rVV10 predicts that a (001) surface slab of tantalum disilicide (TaSi2) (about 8 Å thick) has a WF of 4.24 eV.

PBEsol predicts that a WMoN2(11-20) slab (P3m1) (7.3 Å film) has a WF of 4.25 eV.

LDA gives a WMoN(110) slab (I4_1md) (6.0 Å film) a WF of 4.53 eV.

r2SCAN+D3(BJ) predicts that a HfCd(110) slab (P4/nmm) (4.3 Å film) has a WF of 3.78 eV.

PBEsol gives a NbMo2(010) slab (Fmmm) (4.5 Å film) a WF of 4.53 eV.

PBEsol gives a B2 nickel monoaluminide(110) slab (6.1 Å film) a WF of 4.80 eV. Experimentally, it has a work function of 4.81 eV (CsCl structure (B2), (110) face, photoemission low-energy cutoff).

PBEsol predicts that a (101) film of BaMn2P2 (about 7 Å thick) has a WF of 3.96 eV.

PBE+D3(BJ) gives a sheet of CuSnO2 (P4mm) (1 layer) (remark: doubtful: the k-mesh, or the interpolation on it, may be too coarse) a WF of 5.16 eV.

r2SCAN predicts that a two-dimensional (2D) nanosheet of CuScAsCl (R3m) (2 layers) (remark: doubtful) has a WF of 3.76 eV.

PBE predicts that a Nb3Mo4(110) slab (C2/m) (9.2 Å film) has a WF of 3.75 eV.

LDA gives a marcasite-type nickel diantimonide(010) slab (6.3 Å film) a WF of 4.59 eV.

WC gives a TaNiAl2(100) slab (I-4m2) (7.5 Å film) a WF of 4.16 eV.